DFT results

At the r²SCAN level, the Hf-Ta-Pt compound HfTaPt4 (C2/m) shows an asymmetry parameter η of the Ta EFG tensor of 0.49.
According to r²SCAN+rVV10 shifted to the HSE06 gap, C22H26Cl2N6Pd (P-1) has an E_onset (direct absorption, α = 10/μm) of 4.75 eV.
According to r²SCAN, calcium iridium oxide (CaIrO3) (P6_322) has a magnitude of the Ir quadrupole coupling constant of 482 MHz and a highest nuclear quadrupole resonance frequency of iridium of 241 MHz.
According to r²SCAN, the Ti-Co-Ag compound Ti2Co2Ag (P4/mbm) has a Néel point of 180 K, a magnetic ordering temperature in the mean-field approximation of 204 K, a Curie–Weiss temperature of 84 K, a magnon energy bandwidth of 250 meV, a max. magnon speed of 59 km/s and a magnon velocity (minimum) of 47 km/s.
According to HSE06 + SOC, electrons in Sn5Se7 (C2/m) has a Seebeck coefficient at 600 K and a carrier concentration of 1e+18 cm⁻³ of 2 μV/K, a Seebeck coefficient at 600 K and a carrier concentration of 1e+19 cm⁻³ of 1 μV/K and a Seebeck coefficient at 600 K and a carrier concentration of 1e+20 cm⁻³ of -6 μV/K.
According to r²SCAN, the Ir-Pd-Pt compound IrPdPt (P3m1) has a Vzz at the Pt nucleus of 1.26 ×10²¹ V/m² and an asymmetry parameter η of the Pt EFG tensor of 0.00.
According to r²SCAN + SOC, barium manganese sulfide (Ba2Mn2S5) (P4/mmm) has a m_orb(Mn) for M ∥ c of 0.004 μ_B and a manganese orbital moment m_orb for S ∥ a of 0.004 μ_B.
According to r²SCAN+U shifted to the HSE06 gap, calcium lanthanum chromium oxide (CaLaCr2O6) (Pmn2_1) has a direct optical absorption coefficient α at λ = 589 nm of 31 per μm.
At the r²SCAN + SOC level, the Ti-Co-Rh compound Ti6Co5Rh (Immm) shows a MAE per unit volume of 0.0094 MJ/m³ and an E_MCA of 0.0019 meV per magnetic atom.
According to r²SCAN, NbRuPtZn (I-4m2) has a magnitude of the Zn quadrupole coupling constant of 0.191 MHz and a highest nuclear quadrupole resonance frequency of zinc of 0.057 MHz.
At the r²SCAN + SOC level, the V-Cr-Zn compound V5Cr4Zn (P4/mmm) shows a MAE per unit volume of -0.0030 MJ/m³ and an E_MCA of -0.0003 meV per magnetic atom.
At the r²SCAN + SOC level, V4MnRu5 (P4/mmm) shows a m_orb(Mn) for M ∥ c of 0.016 μ_B and a manganese orbital moment m_orb for S ∥ a of 0.019 μ_B.
According to r²SCAN + SOC, the La-Co-Cu-Au compound La2CoCuAu (Cmcm) has a MAE per unit volume of 0.15 MJ/m³.
At the r²SCAN + SOC level, the Ti-Fe-Al compound TiFeAl5 (P4/mmm) shows a m_orb(Fe) for M ∥ c of 0.035 μ_B and an iron orbital moment m_orb for S ∥ a of 0.043 μ_B.
At the r²SCAN level, barium chromium arsenide (BaCr2As2) (I4/mmm) (remark: With all its spins parallel, the crystal lies 134 meV per spin above this order in r2SCAN, which is far more than in the model. So its spins don't follow the model, and none of these values can be relied on) shows a Néel point of 591 K, a magnetic ordering temperature in the mean-field approximation of 921 K, a Curie–Weiss temperature of 546 K, a magnon energy bandwidth of 364 meV, a max. magnon speed of 28 km/s and a magnon velocity (minimum) of 22 km/s. Measurements on BaCr2As2 (I4/mmm) find a Néel temperature of 580 K (by neutron diffraction, on a powder).
According to r²SCAN with HSE06 band edges, a vanadium substitutional on zirconium in BaZrB2O6 (R-3) (defect formation energy minimized over growth conditions) has a formation energy (EF = Eg/2) of 0.76 eV.
At the r²SCAN level, iron aluminum silicide (FeAl2Si2) (C2/m) shows a plasma energy of 3.69 eV, an rms band velocity at the Fermi level of 5.26 ×10⁵ m/s, a bulk resistivity × electron mean free path of 20.0 ×10⁻¹⁶ Ω m², a lowest plasma frequency ωp of 3.16 eV, an ωp,max of 3.99 eV and a ρλ along the most favorable axis of 16.7 ×10⁻¹⁶ Ω m².
According to r²SCAN, a neutral Ge vacancy in MnGaGe (P4/nmm) (Ge-rich) (remark: ends as Ga on Ge's site beside a vacancy of Ga) has a defect formation energy of 0.96 eV.
According to r²SCAN+rVV10 shifted to the HSE06 gap, AgSeO3 (C2/m) has a refractive index at 589 nm of 1.66.
According to r²SCAN with HSE06 band edges, niobium on the tin site (NbSn) in foordite (Nb2SnO6) (remark: further charges may be stable) has a (+3/+2) CTL above the VBM of 1.35 eV, a (+3/+2) CTL below the CBM of 1.16 eV, a (+2/+1) CTL above the VBM of 1.77 eV and a (+2/+1) CTL below the CBM of 0.74 eV.
At the r²SCAN+rVV10 level, the 189Os Mössbauer resonance in OsRb2Cl5F (I4mm) shows an eQV_zz(Os) of 19.81 mm/s, a Vzz at the Os nucleus of 27.8 ×10²¹ V/m² and an asymmetry parameter η of the Os EFG tensor of 0.00.
At the r²SCAN level, SnO5S (C2/c) (at T = 300 K) shows a median speed of heat-carrying phonons along the lowest-κ direction of 1.7 km/s and a median lifetime of the phonons responsible for heat conduction along the hardest heat-flow direction of 5.2 ps.
According to r²SCAN+rVV10 with HSE06 band edges, rhombohedral BiAlO3(11-20) with a SiC(110) [F-43m] overlayer has a conduction band offset Ec(SiC) − Ec(BiAlO3) of 0.54 eV.
At the r²SCAN level, the Mn-Pt compound Mn3Pt (P6_3/mmc) shows a Curie–Weiss temperature of -1290 K.